AgCu2VSe4 (space group #111), neutral Ag on the vanadium site, periodic cell with 32 atoms | optB88-vdW (remark: doubtful: the moment doesn't fit the electron count, so bands are partly filled on this k-mesh) | total magnetization of the cell 0.962 μB | highest spin moment of any atom 0.126 μB
KLi2LuSb2 (space group #164), (11-20)-oriented surface, film thickness 4.6 Å | PET-OMAD-S (machine-learned potential) | γ_surf 0.51 J m-2
Ba2CaPbTi4O12 (space group Fmm2) | MACE-MPA-0+D3(BJ) (machine-learned potential) | formation enthalpy -3.12 eV/atom
FeSi (space group #221), Ni substitutional on Fe, site fraction 1/16 | r2SCAN+rVV10 (remark: doubtful: the average over energy may be far from the value at the Fermi level itself, and can even change the other way) | average DOS within approximately ±0.4 eV of the Fermi level 0.368 states/eV per atom
LaMn2Al2C (space group #123) | HISS | average DOS within approximately ±0.4 eV of the Fermi level 0.274 states/eV per atom | spin polarization near EF -1.52 % | highest spin moment of any atom 3.172 μB
Ca2Zn2In (space group #127), Ag substitutional on In, site fraction 1/6 | HSE06 hybrid DFT | average DOS within approximately ±0.4 eV of the Fermi level 0.475 states/eV per atom
LaAuS2 (space group #51), (001)-oriented surface, film thickness 17.3 Å | HISS (remark: doubtful: it includes the strain energy of another functional's geometry) | γ_surf 0.30 J m-2
Ti2CoCu (space group #225) | PET-OMat-S (machine-learned potential) | formation enthalpy -0.20 eV/atom
CdCu11As4S12Se4 (space group Cm) | r2SCAN meta-GGA | a-axis lattice constant 13.09 angstrom | b-axis length 15.28 angstrom | c lattice constant 7.664 angstrom
Ta2W3C5 (space group #187), neutral W on the Ta site, pure-element reservoirs, 40-atom supercell | vdW-DF-cx (remark: doubtful: it includes the strain energy of another functional's geometry) | E_form 0.03 eV
HfTi2Al2 (space group #127) | mBEEF | average DOS within approximately ±0.2 eV of the Fermi level 0.996 states/eV per atom
HfZrMo (space group I4mm), (100) surface, 5.0 Å film | SG4 | work function 3.39 eV
CaAu2In2 (space group #139) | r2SCAN+D3(BJ)-ATM | atomic volume 23.4 A^3/atom
TaAg2 (space group #191) | r2SCAN meta-GGA | computed bandgap energy 0.00 eV
ZrTiV4Ge4 (space group #83) | MS-PBEl | average DOS within approximately ±0.4 eV of the Fermi level 0.545 states/eV per atom
HfTi7C2N2 (space group #25), P substitutional on C (site 2 of 2), site fraction 1/8 | r2SCAN+SOC | average DOS within approximately ±0.4 eV of the Fermi level 0.528 states/eV per atom
V5Ga3 (space group #119) | DFT (PBEsol) | computed bandgap energy 0.00 eV
CrTi2Te4 (space group #12), (110)-oriented surface, film thickness 10.8 Å | TASK | average DOS within approximately ±0.2 eV of the Fermi level 0.361 states/eV per atom | spin polarization near EF 100 % | highest spin moment of any atom 3.952 μB
Ga3PAs2 (space group #9), (010)-oriented surface, film thickness 5.9 Å | DFT (PBEsol) | γ_surf 0.82 J m-2
Ru3Ir2 (space group #187), Au substitutional on Ir (site 1 of 2), doped with 6.25% gold | r2SCAN meta-GGA | a-axis lattice constant 2.721 angstrom | c lattice constant 21.60 angstrom | average distance from the dopant site to its 12 nearest neighbors 2.730 angstrom | ΔV/V (per-atom volumes) 0.549 %
Co3Cu2NiAl6 (space group #6) | MACE-MPA-0 (machine-learned potential) | formation enthalpy -0.49 eV/atom
ordered Sc3.5Ga1.5N (space group #65), neutral Ga on the N site, pure-element reservoirs, 24-atom supercell | DFT (PBEsol) | E_form 6.06 eV
Ba2ZrSnO6 (space group #225) | M06-HF | computed max. energy gap near EF 13.07 eV | computed E_LUMO − E_HOMO 13.07 eV [measured: BaZr0.5Sn0.5O3 (alloy, Pm-3m): band gap 4.2 eV (UV-vis diffuse reflectance at room temperature)]
ordered AlAs0.8Sb0.2 (space group #44), neutral missing As atom (site 1 of 2), pure-element reservoirs, 30-atom supercell | DFT-LDA (remark: doubtful: it includes the strain energy of another functional's geometry) | E_form 3.96 eV
CaNi4AsP2 (space group #123) | r2SCAN+SOC | average DOS within approximately ±0.4 eV of the Fermi level 0.617 states/eV per atom
RhCo (space group C2/m), (001) surface, 8.6 Å film | r2SCAN meta-GGA | computed bandgap energy 0.00 eV
CaSnSe2 (space group #123) | r2SCAN meta-GGA | ρ 4.900 g/cm^3 | mean nearest-neighbour distance 2.992 angstrom | mean interatomic distance between tin and its 6 nearest neighbouring atoms 2.994 angstrom | mean interatomic distance between calcium and its 6 nearest neighbouring atoms 2.994 angstrom
SrCaGa4O8 (space group #44) | GW (G0W0@r2SCAN) | computed max. energy gap near EF 5.221 eV | computed E_LUMO − E_HOMO 5.221 eV
Rb4MnBr6 (space group #167), neutral interstitial O, periodic cell with 44 atoms | r2SCAN+rVV10 | total magnetization of the cell 20 μB | highest spin moment of any atom 4.636 μB
ZrTe3 (space group P21/m), sheet, 2 layers | rVV10 (remark: doubtful) | work function 5.08 eV
SrLaAg2Ge2 (space group P-3m1), neutral Sr vacancy, 24-atom cell | HSE06 hybrid DFT | average DOS within approximately ±0.4 eV of the Fermi level 0.592 states/eV per atom
AgCu (space group Cmmm) | HSE06 hybrid DFT | computed bandgap energy 0.00 eV